Computed values

- Pd3 Se5 Te1 [R3]: DFT (LDA) electronic density of states near the Fermi level (within about 0.2 eV) 0.437 states/eV per atom
- C<sub>17</sub>H<sub>15</sub>NO<sub>4</sub> [P1]: r²SCAN+D4 V/N 9.3 Å^3/atom [experimental value: volume 10.02 Å³/atom (293 K, diffraction)]
- InSn2 [I4/mmm]: hybrid DFT (HSE06) (remark: doubtful: it relaxed to a cell whose proportions differ from the given one's by over 8%) electronic density of states near the Fermi level (within about 0.2 eV) 0.398 states/eV per atom, average Fermi velocity 13.95 10⁵ m/s, elastic stiffness constant C<sub>11</sub> 62.12 GPa, elastic stiffness constant C<sub>12</sub> 32.38 GPa, elastic stiffness constant C<sub>13</sub> 45.42 GPa, elastic stiffness constant C<sub>33</sub> 43.06 GPa
- iron lead germanide (FePbGe) [Pbcm]: MACE-MPA-0 (machine-learned potential) formation energy per atom 0.20 eV/atom
- Hf3SnSe7Te [P3m1]: TM (remark: doubtful: it includes the strain energy of another functional's geometry) formation energy per atom -1.09 eV/atom
- F3 In2 P3 Sc2 [C2], -1.5% uniaxial strain along [010]: DFT (r2SCAN) V/N 20.3 Å^3/atom
- As4 Ga7 N3 [R3m]: DFT (r2SCAN) unit cell dimension a 3.670 Å, unit-cell edge length c 63.23 Å, ρ<sub>calc</sub> 5.603 g/cm³, average distance from each atom to its closest neighbor 2.155 Å, distance from nitrogen to the closest atom in its first coordination shell 1.926 Å, maximum distance from N to its first-shell neighbors 2.187 Å
- rubidium chromium selenide (Rb<sub>3</sub>CrSe<sub>4</sub>) [I-43m]: DFT (r2SCAN) electronic density of states near the Fermi level (within about 0.2 eV) 0.531 states/eV per atom, spin polarisation in the vicinity of the Fermi level 100 %, maximum atom-resolved spin moment 1.405 Bohr magnetons
- Sn2ZrPbO6 [P4mm], at 7.5 GPa: hybrid DFT (HSE06) calculated minimum vertical band gap 3.293 eV
- In3AsSb2 [P-3m1], +1.6% uniaxial strain along [0001], other dimensions held: DFT (PBEsol) electronic density of states near the Fermi level (within about 0.4 eV) 0.533 states/eV per atom
- intermetallic ScLiAlSn [Pmmm], on the lattice of ScAgAlSn: HSE12s electronic density of states near the Fermi level (within about 0.2 eV) 0.245 states/eV per atom, average Fermi velocity 7.863 10⁵ m/s, G<sub>VRH</sub> 49.07 GPa, isotropic Young's modulus in the Voigt–Reuss–Hill (VRH) scheme 114.9 GPa, Voigt-Reuss-Hill Poisson ratio ν<sub>VRH</sub> 0.171, polycrystalline longitudinal sound velocity 5.437 km/s
- potassium manganese arsenide (KMn<sub>4</sub>As<sub>3</sub>) [P4/mmm]: optPBE-vdW (remark: doubtful: it relaxed to a cell whose proportions differ from the given one's by over 8%) V/N 18.9 Å^3/atom
- molybdenum manganese arsenide (MoMnAs) [P-43m], -0.75% uniaxial strain along [110]: SG4 V/N 15.0 Å^3/atom
- Ni1 Sb4 Te7 [P-3m1], at 2 GPa: optPBE-vdW (remark: doubtful: the average over energy may be far from the value at the Fermi level itself, and can even change the other way) electronic density of states near the Fermi level (within about 0.4 eV) 0.472 states/eV per atom
- Cl [Cmce]: MGGAC (remark: doubtful) hole effective mass m<sub>h</sub>* harmonically averaged over directions 4.003 m_e
- copper bismuth telluride (CuBiTe<sub>3</sub>) [Cmc2<sub>1</sub>]: hybrid DFT (HSE06) calculated minimum vertical band gap 0.876 eV
- Hg2 S2 Te3 Zn3 [R3m], +3% uniaxial strain along [1-100]: DFT (r2SCAN) unit-cell edge length c 52.16 Å, ρ<sub>calc</sub> 6.236 g/cm³, average distance from each atom to its closest neighbor 2.530 Å, distance from zinc to the closest atom in its first coordination shell 2.314 Å, maximum distance from Zn to its first-shell neighbors 2.656 Å, mean lateral strain ε<sub>lat</sub> -0.928 %
- intermetallic Pt<sub>2</sub>Cu<sub>2</sub>Al [R-3m]: r²SCAN+rVV10 electronic density of states near the Fermi level (within about 0.2 eV) 0.545 states/eV per atom
- LiScSn2O6 [R3]: hybrid DFT (HSE06) V/N 11.5 Å^3/atom
- Ca3Zn3Cd [Imm2]: DFT (r2SCAN) electronic density of states near the Fermi level (within about 0.2 eV) 0.683 states/eV per atom
- simple cubic Si, +1.5% biaxial strain in the (001) plane: AM05 electronic density of states near the Fermi level (within about 0.2 eV) 0.427 states/eV per atom, average Fermi velocity 13.19 10⁵ m/s
- Cr2Fe5Ni [I4/mmm]: PET-OMat-S (machine-learned potential) formation energy per atom 0.04 eV/atom
- Ba2SnTe3 [C2/c]: PET-MAD-S 1.6 (machine-learned potential) V/N 40.5 Å^3/atom
- intermetallic Ti<sub>2</sub>Co<sub>5</sub>NiAl<sub>4</sub> [I4/mmm]: DFT (r2SCAN) formation energy per atom -0.49 eV/atom